Computed values

When Ti4PdPt3Sn4 (space group P-43m) is calculated with DFT (PBEsol), the calculated band gap is 0.74 eV. When alpha-NaAlO2 (space group R-3m) is calculated with DFT (PBE), the calculated band gap is 4.74 eV. We ran hybrid DFT (HSE06) on InAlO3 (space group R32) and found that its calculated band gap is 4.23 eV. We ran hybrid DFT (HSE06) on the (10-10) surface plane of 2H-InAs (15.1 Å thick film) and found that its calculated band gap is 0.92 eV. In experiments on InAs (wurtzite, P63mc), the band gap is 0.48 eV (nanostructure, 10 K, polarized photocurrent spectroscopy). When an ultrathin sheet of NbSnPtSe4S2 is calculated with optB88-vdW, the calculated band gap is 0.00 eV. When the (11-20) surface of wurtzite GaSb (space group P63mc) (10.8 Å film) is calculated with DFT-LDA, the calculated band gap is 0.78 eV. As measured, GaSb (P63mc) has a band gap of 0.84 eV (nanostructure, monochromated valence EELS onset). When the (010) surface plane of Ga3P2As (space group Imm2) (17.5 Å thick film) is calculated with DFT-LDA, the calculated band gap is 0.81 eV. When a sheet of gray As (space group R-3m) (2 layers) is calculated with hybrid DFT (HSE06), the calculated band gap is 0.55 eV. Experimentally, bulk As (amorphous) has a band gap of 1.18 eV (300 K). We ran HSE06@PBE on the (110) surface plane of tetragonal GeS2 (space group I-42d) (7.9 Å thick film) and found that its calculated band gap is 3.03 eV. In experiments on bulk GeS2 (amorphous), the optical gap is 3.2 eV (298 K, approximate). We ran hybrid DFT (HSE06) on ferroelectric LiNbO3 (space group R3c) and found that its calculated band gap is 4.93 eV. In experiments on LiNbO3 (R3c), the band gap is 4.2 eV (trigonal, single crystal). When the (010) surface plane of marcasite-type FeP2 (14.1 Å thick film) is calculated with DFT (r2SCAN) (remark: doubtful), the calculated band gap is 0.24 eV. In the lab, bulk FeP2 (C18, Pnnm) shows a band gap of 0.4 eV. We ran optB88-vdW on ordered Be5Zn0.5Cd0.5O6 (space group P1) (remark: doubtful: the cell isn't fully relaxed) and found that its calculated band gap is 3.35 eV. We ran DFT (PBE) on ordered TlGaSe0.25S0.25Te1.5 (space group Amm2) and found that its calculated band gap is 0.58 eV. When an ultrathin sheet of HfVTe4 (space group P2/m) (2L) is calculated with DFT (PBE), the calculated band gap is 0.00 eV. We ran B3LYP on the (001) surface plane of alpha-cristobalite-like CO2 (16.9 Å thick film) and found that its calculated band gap is 7.95 eV. We ran HSE06@PBE on a sheet of Bi2Te3 (space group R-3m) (1 layer) and found that its calculated band gap is 1.49 eV. Measurements on Bi2Te3 (rhombohedral tetradymite, R-3m) find a band gap of 0.14 eV (film, 10 layers, 300 K, ARPES). When tetragonal AgInSe2 is calculated with WC, the calculated band gap is 0.00 eV. Experiment gives it a band gap of 1.24 eV (chalcopyrite, 300 K). We ran DFT (r2SCAN) on the (11-20) surface of TiS (space group P-6m2) (9.7 Å film) and found that its calculated band gap is 0.00 eV. We ran AM05 on Ge (space group Ia-3) and found that its calculated band gap is 0.00 eV. We ran r2SCAN+D3(BJ) on In2Ga2TeSe3 (space group P3m1) and found that its calculated band gap is 0.18 eV. We ran r2SCAN+D4 on the (11-20) surface plane of PbSb2O6-type CaSb2O6 (space group P-31m) (10.6 Å thick film) and found that its calculated band gap is 2.51 eV. In the lab, bulk CaSb2O6 (P-31m) shows a band gap of 5.0 eV (powder, optical). We ran HSEsol on the (11-20) surface plane of CrPtTe2 (space group P-3m1) (8.4 Å thick film) and found that its calculated band gap is 0.00 eV. We ran DFT (PBE) on Na2LiN3C3O3 (space group Cm) and found that its calculated band gap is 4.53 eV. We ran HSE06@PBE on MgSiN2 (space group P3m1) and found that its calculated band gap is 3.01 eV. Experimentally, MgSiN2 (Pna21) has a band gap of 5.6 eV (X-ray emission and absorption). When the (010) surface plane of Cu2GeSe3 (space group Cc) (11.8 Å thick film) is calculated with DFT (PBEsol), the calculated band gap is 0.21 eV. As measured, bulk Cu2GeSe3 (Cc) has a band gap of 0.81 eV (300 K, optical absorption edge). We ran HSE06@PBE on the (010) surface plane of Ba3P4 (space group Fdd2) (13.8 Å thick film) and found that its calculated band gap is 1.04 eV. When PtCu3 (space group Pm-3m) is calculated with optB88-vdW, the calculated band gap is 0.00 eV. In experiments on it, the band gap is 0 eV (ordered L1_2, metallic, no gap). When an ultrathin sheet of alpha-Hg2MoO4 (1L) is calculated with HSE06@PBE, the calculated band gap is 3.53 eV. We ran hybrid DFT (HSE06) on the (11-20) surface plane of Al3BAs4 (space group R3m) (7.7 Å thick film) and found that its calculated band gap is 1.54 eV. When ordered Sn0.75Ge0.25SSe (space group P3m1) is calculated with PBE+D3(BJ), the calculated band gap is 0.49 eV. We ran LAK on wurtzite AlP (space group P63mc) and found that its calculated band gap is 2.67 eV. In the lab, AlP (F-43m) shows a band gap of 2.42 eV (298 K). We ran DFT (PBEsol) on the (11-20) surface plane of ordered Mg0.2Cd0.6Zn0.2Te (space group R3m) (6.8 Å thick film) and found that its calculated band gap is 1.70 eV.